Calculated properties

formula	symmetry	case	theory	V/N [Å³/atom]	lab value
B2 nickel monoaluminide	Pm-3m	(111) biaxial strain, ε = +1.5%	LDA	11	unstrained NiAl (Pm-3m): volume 11.96 Å³/atom (diffraction)
Bi₂YO₄Cl	P4/mmm	(110) biaxial strain, ε = +2.25%	LDA	17	unstrained Bi2YO4Cl (P4/mmm): volume 16.46 Å³/atom (diffraction)